First-principles data

DFT (r2SCAN) predicts that Y5In4 in Pnma, orthorhombic has a volume of 28.7 Å³ per atom. r²SCAN+rVV10 gives Na4Ag2Se in I-42d, tetragonal a volume of 24.5 Å³ per atom. DFT (r2SCAN) gives KAu3S2 in P-3m1, trigonal a volume of 27.1 Å³ per atom. r²SCAN+rVV10 gives CsAsSeS5 in Pnma, orthorhombic a volume of 29.2 Å³ per atom. DFT (r2SCAN) predicts that Ti2TaGa2C2 in R-3m, rhombohedral has a volume of 13.6 Å³ per atom. DFT (r2SCAN) gives Si2P2H7 in P-1, triclinic a volume of 15.4 Å³ per atom. DFT (r2SCAN) gives Cu3AsTe4 in I-42m a volume of 26.5 Å³ per atom. r²SCAN+rVV10 gives Y2Th4SnSe12 in P-1, triclinic a volume of 25.7 Å³ per atom. revTPSS gives NaAuIn3Pb in Cmcm, orthorhombic a volume of 25.1 Å³ per atom. DFT (r2SCAN) gives ZnTa15Si6N24 in P-62m, hexagonal a volume of 11.0 Å³ per atom. DFT (r2SCAN) gives Ca2As2O7 in C2/c a volume of 14.3 Å³ per atom. DFT (r2SCAN) gives LiMgBeAl2PTe4 in P21, monoclinic a volume of 26.6 Å³ per atom. When MnO2 (P42/mnm) is measured, the volume is 9.25 Å³/atom (diffraction). r²SCAN+rVV10 gives manganese dioxide in Pnma, orthorhombic a volume of 9.4 Å³ per atom. r²SCAN+rVV10 gives Ra2Ba2O(O2)3 in C2/m, monoclinic a volume of 18.2 Å³ per atom. r²SCAN+U gives MnTiO4 in P-421m a volume of 9.9 Å³ per atom. DFT (r2SCAN) predicts that Zr6O in P-31m, trigonal has a volume of 20.5 Å³ per atom. revTPSS predicts that Sc4ZrN4 in C2/m has a volume of 12.9 Å³ per atom. As measured, GaAs (F-43m) has a volume of 22.59 Å³/atom (diffraction). DFT (r2SCAN) predicts that wurtzite gallium arsenide in P63mc, hexagonal has a volume of 22.8 Å³ per atom. r²SCAN+rVV10 predicts that AgTaF8 in P-1, triclinic has a volume of 16.9 Å³ per atom. r²SCAN+rVV10 predicts that ordered In0.5Ga0.5Te in R3m, rhombohedral has a volume of 43.5 Å³ per atom. hybrid DFT (HSE06) gives ScAsS3 in Pnma a volume of 24.1 Å³ per atom. DFT-PBEsol gives SrLaMnAlO6 in F-43m, cubic a volume of 10.8 Å³ per atom. DFT (r2SCAN) predicts that Sc3Pb2N2 in R-3m, rhombohedral has a volume of 18.7 Å³ per atom. DFT (r2SCAN) predicts that Ge13Si4 in P3m1, trigonal (spin polarisation off) has a volume of 22.0 Å³ per atom.